DFT results

We ran Boltzmann equation in r²SCAN+U on P2-type sodium cobalt oxide (temperature: 300, grain: 20) and found that its r2SCAN+U BTE lattice thermal conductivity κ_lat at 300 K, averaged over x, y and z is 40.36 W/(m K), its lowest directional κ_L at 300 K (r2SCAN+U, phonon BTE) is 12.48 W/(m K), its ratio of maximum to minimum directional lattice thermal conductivity at 300 K from the Boltzmann transport equation with r2SCAN+U is 4.35, its average frequency-normalised phonon broadening at 300 K from r2SCAN+U Boltzmann transport calculations is 0.80 %, its wave-like tunneling fraction of the lattice thermal conductivity at 300 K from the Boltzmann transport equation with r2SCAN+U is 0.00 % and its average κ_lat (r2SCAN+U, 300 K, grain size 20 nm) is 14.0 W/(m K). As measured, NaCoO2 (R-3m) has a thermal conductivity of 37 W/(m K) (in the basal plane, 300 K). We ran Boltzmann equation in r²SCAN+U on monoclinic RbKNi₄Co₂O₁₂ (C2/m, monoclinic) (temperature: 300) and found that its r2SCAN+U BTE lattice thermal conductivity κ_lat at 300 K, averaged over x, y and z is 37.54 W/(m K), its lattice thermal conductivity along the least conductive direction at 300 K (r2SCAN+U) is 1.51 W/(m K), its κ_lat anisotropy (most conductive over least conductive direction) at T = 300 K calculated with r2SCAN+U is 39.4, its mean fractional phonon linewidth ⟨Γ/ω⟩ at T = 300 K from r²SCAN+U is 0.6 % and its wave-like tunneling fraction of the lattice thermal conductivity at 300 K from the Boltzmann transport equation with r2SCAN+U is 1.57 %. When orthorhombic nickel dioxide (Pnma, orthorhombic) (temperature: 300) is calculated with Boltzmann equation in r²SCAN+U, the r2SCAN+U BTE lattice thermal conductivity κ_lat at 300 K, averaged over x, y and z is 78.63 W/(m K), the lattice thermal conductivity along the least conductive direction at 300 K (r2SCAN+U) is 32.94 W/(m K), the κ_lat anisotropy (most conductive over least conductive direction) at T = 300 K calculated with r2SCAN+U is 4.4, the mean fractional phonon linewidth ⟨Γ/ω⟩ at T = 300 K from r²SCAN+U is 0.3 % and the wave-like tunneling fraction of the lattice thermal conductivity at 300 K from the Boltzmann transport equation with r2SCAN+U is 0.29 %. When WO2 (Fm-3m) (temperature: 300) is calculated with Boltzmann equation in r²SCAN+U (remark: without scattering by spins), the r2SCAN+U BTE lattice thermal conductivity κ_lat at 300 K, averaged over x, y and z is 45.12 W/(m K), the lowest directional κ_L at 300 K (r2SCAN+U, phonon BTE) is 45.12 W/(m K) and the ratio of maximum to minimum directional lattice thermal conductivity at 300 K from the Boltzmann transport equation with r2SCAN+U is 1.00. When NaCuO2 (C2/m) (temperature: 300) is calculated with Boltzmann equation in r²SCAN+U, the r2SCAN+U BTE lattice thermal conductivity κ_lat at 300 K, averaged over x, y and z is 18.55 W/(m K), the lattice thermal conductivity along the least conductive direction at 300 K (r2SCAN+U) is 5.92 W/(m K), the κ_lat anisotropy (most conductive over least conductive direction) at T = 300 K calculated with r2SCAN+U is 6.8, the mean fractional phonon linewidth ⟨Γ/ω⟩ at T = 300 K from r²SCAN+U is 1.8 % and the wave-like tunneling fraction of the lattice thermal conductivity at 300 K from the Boltzmann transport equation with r2SCAN+U is 1.15 %. When rhombohedral MgNiO₂ (R3̄m, rhombohedral) (temperature: 300, grain: 20) is calculated with Boltzmann equation in r²SCAN+U (remark: without scattering by spins), the r2SCAN+U BTE lattice thermal conductivity κ_lat at 300 K, averaged over x, y and z is 25.80 W/(m K), the lowest directional κ_L at 300 K (r2SCAN+U, phonon BTE) is 22.67 W/(m K), the ratio of maximum to minimum directional lattice thermal conductivity at 300 K from the Boltzmann transport equation with r2SCAN+U is 1.21 and the average κ_lat (r2SCAN+U, 300 K, grain size 20 nm) is 9.7 W/(m K). We ran Boltzmann equation in r²SCAN+U on ZnNiO2 (P4/mmm) (temperature: 300, grain: 20) (remark: without scattering by spins) and found that its r2SCAN+U BTE lattice thermal conductivity κ_lat at 300 K, averaged over x, y and z is 19.92 W/(m K), its lowest directional κ_L at 300 K (r2SCAN+U, phonon BTE) is 18.72 W/(m K), its ratio of maximum to minimum directional lattice thermal conductivity at 300 K from the Boltzmann transport equation with r2SCAN+U is 1.10 and its average κ_lat (r2SCAN+U, 300 K, grain size 20 nm) is 5.9 W/(m K). We ran Boltzmann equation in r²SCAN+U on tetragonal MgTiTeO₆ (P4₂nm, tetragonal) (temperature: 300) and found that its r2SCAN+U BTE lattice thermal conductivity κ_lat at 300 K, averaged over x, y and z is 14.38 W/(m K), its lowest directional κ_L at 300 K (r2SCAN+U, phonon BTE) is 14.19 W/(m K), its ratio of maximum to minimum directional lattice thermal conductivity at 300 K from the Boltzmann transport equation with r2SCAN+U is 1.02, its average frequency-normalised phonon broadening at 300 K from r2SCAN+U Boltzmann transport calculations is 1.28 % and its wave-like tunneling fraction of the lattice thermal conductivity at 300 K from the Boltzmann transport equation with r2SCAN+U is 3.21 %. When orthorhombic Mg₃VO₄ (Cmmm, orthorhombic) (temperature: 300, grain: 20) is calculated with Boltzmann equation in r²SCAN+U (remark: without scattering by spins), the r2SCAN+U BTE lattice thermal conductivity κ_lat at 300 K, averaged over x, y and z is 31.03 W/(m K), the lowest directional κ_L at 300 K (r2SCAN+U, phonon BTE) is 27.56 W/(m K), the ratio of maximum to minimum directional lattice thermal conductivity at 300 K from the Boltzmann transport equation with r2SCAN+U is 1.26 and the average κ_lat (r2SCAN+U, 300 K, grain size 20 nm) is 10.8 W/(m K). We ran Boltzmann equation in r²SCAN+U on monoclinic strontium molybdate (P2₁/c, monoclinic) (temperature: 300) and found that its r2SCAN+U BTE lattice thermal conductivity κ_lat at 300 K, averaged over x, y and z is 1.12 W/(m K), its lowest directional κ_L at 300 K (r2SCAN+U, phonon BTE) is 0.90 W/(m K), its ratio of maximum to minimum directional lattice thermal conductivity at 300 K from the Boltzmann transport equation with r2SCAN+U is 1.44, its mean fractional phonon linewidth ⟨Γ/ω⟩ at T = 300 K from r²SCAN+U is 4.4 % and its proportion of κ_lat carried by intermode tunnelling at 300 K calculated with r2SCAN+U is 45 %. Experiment gives SrMoO4 (scheelite, I41/a) a thermal conductivity of 0.04 W/(cm K) (single crystal, along a). When orthorhombic lead nickel tungstate (Pnma, orthorhombic) (temperature: 300) is calculated with Boltzmann equation in r²SCAN+U (remark: without scattering by spins), the r2SCAN+U BTE lattice thermal conductivity κ_lat at 300 K, averaged over x, y and z is 1.20 W/(m K), the lowest directional κ_L at 300 K (r2SCAN+U, phonon BTE) is 0.90 W/(m K) and the ratio of maximum to minimum directional lattice thermal conductivity at 300 K from the Boltzmann transport equation with r2SCAN+U is 1.64. We ran Boltzmann equation in r²SCAN+U on MoPO4 (Cmcm) (temperature: 300) (remark: without scattering by spins) and found that its r2SCAN+U BTE lattice thermal conductivity κ_lat at 300 K, averaged over x, y and z is 25.47 W/(m K), its lattice thermal conductivity along the least conductive direction at 300 K (r2SCAN+U) is 19.5 W/(m K) and its ratio of maximum to minimum directional lattice thermal conductivity at 300 K from the Boltzmann transport equation with r2SCAN+U is 1.63. When cubic Zr₂W₂O₇ (Fd3̄m, cubic) (temperature: 300) is calculated with Boltzmann equation in r²SCAN+U (remark: without scattering by spins), the r2SCAN+U BTE lattice thermal conductivity κ_lat at 300 K, averaged over x, y and z is 5.32 W/(m K), the lowest directional κ_L at 300 K (r2SCAN+U, phonon BTE) is 5.32 W/(m K) and the ratio of maximum to minimum directional lattice thermal conductivity at 300 K from the Boltzmann transport equation with r2SCAN+U is 1.00. We ran Boltzmann equation in r²SCAN+U on cubic Cu₃MoO₆ (Pa3̄, cubic) (temperature: 300) (remark: without scattering by spins) and found that its r2SCAN+U BTE lattice thermal conductivity κ_lat at 300 K, averaged over x, y and z is 1.56 W/(m K), its lowest directional κ_L at 300 K (r2SCAN+U, phonon BTE) is 1.56 W/(m K) and its ratio of maximum to minimum directional lattice thermal conductivity at 300 K from the Boltzmann transport equation with r2SCAN+U is 1.00. We ran Boltzmann equation in r²SCAN+U on tetragonal Mg₄VO₅ (I4/m, tetragonal) (temperature: 300, grain: 20) (remark: without scattering by spins) and found that its r2SCAN+U BTE lattice thermal conductivity κ_lat at 300 K, averaged over x, y and z is 33.31 W/(m K), its lowest directional κ_L at 300 K (r2SCAN+U, phonon BTE) is 32.99 W/(m K), its ratio of maximum to minimum directional lattice thermal conductivity at 300 K from the Boltzmann transport equation with r2SCAN+U is 1.03 and its average κ_lat (r2SCAN+U, 300 K, grain size 20 nm) is 10.5 W/(m K). When trigonal Nb₂V₄O₉ (P3̄c1, trigonal) (temperature: 300, grain: 50) is calculated with Boltzmann equation in r²SCAN+U (remark: without scattering by spins), the r2SCAN+U BTE lattice thermal conductivity κ_lat at 300 K, averaged over x, y and z is 8.73 W/(m K), the lowest directional κ_L at 300 K (r2SCAN+U, phonon BTE) is 8.25 W/(m K), the ratio of maximum to minimum directional lattice thermal conductivity at 300 K from the Boltzmann transport equation with r2SCAN+U is 1.09 and the average κ_lat (r2SCAN+U, 300 K, grain size 50 nm) is 4.2 W/(m K).